Computed values

DFT (PBE) gives Li2PNO6 [R32] a unit cell dimension a of 4.951 Å and a lattice parameter c of 15.57 Å.
In the lab, NaBr (Fm-3m) shows a = 5.96 Å (rock-salt (B1), 298 K) and a density of 3.203 g/cm³ (cubic, 298 K). DFT (PBE) gives rock salt NaBr [Fm-3m] a unit cell dimension a of 6.036 Å, a mass per unit volume of 3.108 g/cm3, a mean nearest-neighbour distance of 3.018 Å and a mean separation ⟨d⟩ between bromine and its 6 closest neighbors of 3.018 Å.
DFT (PBEsol) gives aluminum on the zinc site ($\mathrm{Al_{Zn}}$) (site 1 of 3) in trigonal Cd$_3$Zn$_3$S$_5$Te [P3m1] (1 in 9) a unit cell dimension a of 4.026 Å, a lattice parameter c of 20.06 Å, an average nearest-neighbor distance at the 4-coordinate dopant site of 2.333 Å and a ΔV$_{atom}$/V$_{atom}$ of 1.387 %.
r2SCAN meta-GGA predicts that oxygen on the nitrogen site ($\mathrm{O_{N}}$) (site 1 of 8) in monoclinic ordered Si$_{0.5}$Ge$_{2.5}$N$_4$ [Pm] (1 in 16) has a unit cell dimension a of 7.971 Å, a b-axis lattice constant of 3.059 Å, a lattice parameter c of 7.972 Å, an average nearest-neighbor distance at the 3-coordinate dopant site of 1.924 Å and a ΔV$_{atom}$/V$_{atom}$ of 1.764 %.
Experimentally, CdI2 (P63mc) has a = 4.24, c = 13.67 Å (Cd(OH)Cl type (C27)) and a density of 5.67 g/cm³. PBE+D3(BJ) predicts that 4H-CdI$_2$ has a unit cell dimension a of 4.241 Å, a lattice parameter c of 13.64 Å, a mass per unit volume of 5.726 g/cm3, a mean nearest-neighbour distance of 2.997 Å and an average interlayer spacing of 6.820 Å.
DFT (PBE) gives cadmium on the indium site ($\mathrm{Cd_{In}}$) in rhombohedral InF$_3$ [R-3c] (1 in 8) a unit cell dimension a of 5.533 Å, a lattice parameter c of 14.69 Å, an average nearest-neighbor distance at the 6-coordinate dopant site of 2.184 Å and a ΔV$_{atom}$/V$_{atom}$ of 0.045 %.
DFT (PBE) predicts that a (001) film of PdAu2 (about 12 Å thick) has a unit cell dimension a of 2.935 Å, a mean nearest-neighbour distance of 2.827 Å and an out-of-plane distance between the outermost atoms of 9.750 Å.
DFT (PBEsol) predicts that indium on the tin site ($\mathrm{In_{Sn}}$) in orthorhombic SrSnS$_3$ [Pnma] (1 in 8) has a unit cell dimension a of 8.067 Å, a b-axis lattice constant of 3.879 Å, a lattice parameter c of 14.15 Å, an average nearest-neighbor distance at the 6-coordinate dopant site of 2.630 Å and a ΔV$_{atom}$/V$_{atom}$ of -0.036 %.
Measurements on HfO2 (P21/c) find a = 5.116, b = 5.172, c = 5.295 Å (on the paper's own axes). DFT (PBEsol) predicts that monoclinic HfO$_2$ [P2$_1$/c] has a unit cell dimension a of 5.078 Å, a b-axis lattice constant of 5.157 Å, a lattice parameter c of 5.246 Å and an angle β between the conventional lattice vectors a and c of 99.65 degrees.
DFT (PBE) predicts that Ga substituting for Zn (site 3 of 4) in MgZn4O5 [Cm] (1 in 12) has a unit cell dimension a of 10.87 Å, a b-axis lattice constant of 3.284 Å, a lattice parameter c of 8.014 Å, an average nearest-neighbor distance at the 4-coordinate dopant site of 1.907 Å and a ΔV$_{atom}$/V$_{atom}$ of 0.753 %.
DFT (PBEsol) predicts that monoclinic PtPdSi$_2$ [P2$_1$/m] has a unit cell dimension a of 5.571 Å, a b-axis lattice constant of 3.534 Å and a lattice parameter c of 5.985 Å.
DFT (PBEsol) gives gallium on the silicon site ($\mathrm{Ga_{Si}}$) in CrB-type CaSi (12.5% Ga) a unit cell dimension a of 4.470 Å, a b-axis lattice constant of 10.71 Å, a lattice parameter c of 3.912 Å, an average nearest-neighbor distance at the 2-coordinate dopant site of 2.485 Å and a ΔV$_{atom}$/V$_{atom}$ of 1.423 %.
In experiments on Pd (Fm-3m), a = 3.88 Å. DFT (PBEsol) predicts that face-centered cubic Pd has a unit cell dimension a of 3.881 Å.
rev-vdW-DF2 gives 2H-WTe$_2$ a unit cell dimension a of 3.536 Å and a lattice parameter c of 14.10 Å.
DFT-LDA predicts that HfTiSi2 [Pmc21] has a unit cell dimension a of 3.665 Å, a b-axis lattice constant of 10.10 Å and a lattice parameter c of 6.632 Å.
DFT (PBE) gives monoclinic Ge$_2$BiSbTe$_5$ [Cm] a unit cell dimension a of 13.78 Å, a b-axis lattice constant of 6.164 Å, a lattice parameter c of 9.729 Å, a mass per unit volume of 6.218 g/cm3, a mean nearest-neighbour distance of 2.852 Å and an angle β between the conventional lattice vectors a and c of 133.9 degrees.